Computed values

Formula & Space group & Case & Theory & Remark & Result & measured \\
\hline
2H-WTe2 & P63/mmc & Ca substituting for W, 1 in 8 & r2SCAN+rVV10 & - & lattice parameter along the a axis 3.589 Å; lattice constant c 14.31 Å; avg. dopant–NN distance (6 neighbors) 2.934 Å; change in cell volume per atom 3.651 % & - \\
InGaAlP3 & Cc & - & r2SCAN+D3(BJ) & - & hole effective mass (harmonic mean over directions) 0.274 m_e & - \\
SrAuBi & No. 186 & (11$\bar{2}$0) facet, 9.6 Å film & GGA-PBEsol & - & mean distance to the closest neighbouring atom 2.940 Å; vertical distance between the film's topmost and bottommost nuclei 7.649 Å; shortest interatomic distance 2.844 Å & - \\
Cu$_2$GeS$_2$Se & No. 44 & (010) facet, 16.8 Å film & r2SCAN+D3(BJ) & - & ionization energy 4.7 eV & - \\
ordered Cd$_{0.75}$Zn$_{0.25}$Se & No. 38 & - & HSE & - & computed largest E$_g$ near the Fermi energy 1.582 eV; computed energy gap between occupied and unoccupied states 1.582 eV & - \\
UI2O8 & P21/c & P substituting for O (site 2 of 4), 1 in 32 & r²SCAN & - & substitutional energy 6.3 eV & - \\
rutile HfO2 & P42/mnm & (001) surface, 4.8 Å film & GGA-PBEsol & - & electron affinity (EA) 2.2 eV & HfO2 (phase not stated): electron affinity 2.7 eV \\
AgAlS$_2$ & No. 33 & (100) facet, 6.6 Å film & HSE & - & computed direct band gap 3.193 eV & AgAlS2 (I-42d): band gap 3.19 eV (the energy of the direct band-edge exciton, at 300 K, by thermoreflectance spectroscopy, on a single crystal) \\
MgYAuCu & - & slab cut parallel to the (110) plane, about 7 Å thick & HSE & doubtful & DOS within ~0.2 eV of E$_F$ 0.415 states/eV per atom & - \\
Y$_2$Ru$_2$BSi$_2$ & No. 12 & substitutional carbon impurity at the boron site, 1 in 4 & PET-MAD-S 1.6 (machine-learned potential) & - & substitutional energy 0.1 eV & - \\
ordered K$_{1.5}$Na$_{0.5}$ZnSn & No. 6 & neutral hydrogen in an interstitial position, 32-atom cell & B3LYP & doubtful: the k-mesh, or the interpolation on it, may be too coarse & computed largest E$_g$ near the Fermi energy 0.378 eV; total magnetization of the cell 1 Bohr magnetons & - \\
Rb$_2$PdBr$_4$Cl$_2$ & No. 139 & (101) facet, 5.9 Å film & r2SCAN+rVV10 & - & electron affinity (EA) 5.3 eV & - \\
orthorhombic Cu$_2$GeSe$_3$ & - & (010) facet, 5.8 Å film & GGA-PBEsol & - & DOS within ~0.2 eV of E$_F$ 0.255 states/eV per atom & - \\
ordered In$_{0.625}$Ga$_{0.375}$Se$_{0.625}$S$_{0.375}$ & No. 156 & substitutional antimony impurity at the sulfur site (site 1 of 3), 1 in 9 & optPBE-vdW & doubtful: it includes the strain energy of another functional's geometry & substitutional energy 1.5 eV & - \\
NaNiO2 & Pmmn & (100) surface, 4.2 Å film & GGA-PBEsol & - & DOS within ~0.2 eV of E$_F$ 0.867 states/eV per atom; spin polarisation of the electronic states near the Fermi level -35.59 %; maximum site-projected spin moment 0.586 Bohr magnetons & - \\
ordered Li$_{0.5}$Na$_{0.5}$PbBr$_3$ & No. 146 & - & PET-OMat-S+D3(BJ) (machine-learned potential) & - & V/N 31 Å3/atom & - \\
Co$_3$Pt$_3$Ni$_2$ & No. 71 & (100) facet, 7.3 Å film & PET-OMat-S (machine-learned potential) & - & surface energy γ 2.2 J m-2 & - \\
Ca$_4$IrO$_6$ & No. 167 & substitutional bismuth impurity at the iridium site, 1 in 4 & r²SCAN & doubtful & substitutional energy 0.8 eV & - \\
MnPt$_2$Cu$_6$ & No. 12 & - & LDA+SOC & not the ground state & DOS within ~0.2 eV of E$_F$ 0.400 states/eV per atom; maximum site-projected spin moment 3.231 Bohr magnetons; maximum on-site orbital magnetic moment (absolute value) 0.032 Bohr magnetons & - \\
Ti$_2$PtPdGa$_2$ & No. 187 & substitutional germanium impurity at the gallium site (next to 3 Pd, 2 Pt and 6 Ti), 1 in 12 & MACE-MPA-0 (machine-learned potential) & - & substitutional energy 0.0 eV & - \\
ZrTi$_2$N$_3$ & No. 164 & substitutional phosphorus impurity at the nitrogen site (site 4 of 4), 1 in 24 & MACE-MPA-0 (machine-learned potential) & - & substitutional energy 2.8 eV & - \\
ZrSnS3Se & Pmn21 & sheet, 1 layer & rVV10 & - & energy of cleavage 0.3 J m-2 & - \\
Sn$_2$BiSb$_3$Te$_8$ & No. 8 & neutral tellurium self-interstitial, 42-atom cell, from the pure elements & BEEF-vdW & doubtful: it includes the strain energy of another functional's geometry & defect formation enthalpy ΔH$_f$ 2.0 eV & - \\
BBr2KO3Zn2 & #155 & point defect v_B (q = 0), calculated in a cell of 36 atoms & GGA-PBEsol & - & computed largest E$_g$ near the Fermi energy 2.812 eV; computed energy gap between occupied and unoccupied states 0.053 eV & undoped BBr2KO3Zn2 (R32): optical gap 6.01 eV (UV absorption edge) \\